First-principles data

## FeYAsS in P4/nmm, spins alternating (100) planes
WC results
magnetic moment per atom: 0.00 μB per atom

## ordered Zr0.75Ti0.25O2 in P-43m
GGA-PBEsol results
static εr: 31.2

## YPd2Si2 in I4/mmm, on the lattice of YNi2Si2
GGA-PBEsol results
bulk resistivity × MFP, c direction: 7.041 10⁻¹⁶ Ω m²

## sodium auride (NaAu) in Fd-3m, on the lattice of NaIn
GGA-PBE results
remark: without LO-TO splitting
highest-frequency Γ mode without LO–TO splitting: 135 cm-1

## RuCoNiSi6 in Imm2
PET-OMat-S (machine-learned potential) results
atomic volume: 13.8 Å^3/atom

## SnReS4 in P2/m
GGA-PBE results
DOS within ~0.2 eV of EF: 0.615 states/eV per atom

## rutile germanium dioxide, -1% biaxial strain in the (001) plane
GGA-PBE results
remark: without LO-TO splitting
highest-frequency Γ mode without LO–TO splitting: 803 cm-1
experiment: unstrained GeO2 (rutile-type, P42/mnm): highest zone-centre phonon = 873 cm⁻¹ (300 K, micro-Raman spectroscopy)

## Si4C3Ge in Amm2, +2.4% uniaxial strain along [010]
SevenNet-0 (machine-learned potential) results
atomic volume: 12.8 Å^3/atom

## Mg4Hf2SiGeN8 in P1
GLLB-SC results
calculated smallest direct gap: 5.084 eV

## wurtzite aluminum nitride, +0.75% biaxial strain in the (0001) plane
r²SCAN+D3(BJ) results
atomic volume: 10.4 Å^3/atom
experiment: unstrained AlN (P63mc): volume = 10.43 Å³/atom (diffraction)

## SiO2 in C2/m
GGA-PBE results
calculated energy band gap: 5.25 eV
experiment: SiO2 (phase not stated): band gap = 9.0 eV (indirect)

## As2Se3, sheet, -2.4% uniaxial strain along a shortest lattice vector
GGA-PBEsol results
E_vac − E_CBM: 4.16 eV

## ZrPtS4 in P2/m, +1.5% uniaxial strain along [010]
DFT-LDA results
hole effective mass (harmonic mean over directions): 0.472 mₑ

## In2GaAlO6 in R3
MACE-MPA-0 (machine-learned potential) results
lowest zone-center optical phonon frequency (negative if imaginary): 131.2 cm-1

## Pt3PdGeSi3 in Pm, at 16 GPa
GGA-PBEsol results
lattice constant a: 5.471 Å
lattice parameter b: 3.509 Å
c-axis length: 5.867 Å
D_calc: 12.51 g/cm3
mean distance to the closest neighbouring atom: 2.402 Å
⟨d⟩ from the Pd site to its 10 NNs: 2.616 Å

## wurtzite cadmium selenide
GGA-PBE results
hole effective mass (harmonic mean over directions): 0.180 mₑ
VRH shear modulus G: 14.91 GPa
VRH Young's modulus: 40.32 GPa
elastic modulus C11: 66.55 GPa
elastic modulus C12: 37.95 GPa
experiment: hole mass = 0.6 m_e (density-of-states), shear modulus = 15 GPa (polycrystal, 298 K), Young's modulus = 50 GPa, C11 = 74.1 GPa, C12 = 45.2 GPa (hexagonal, point group 6mm, single crystal)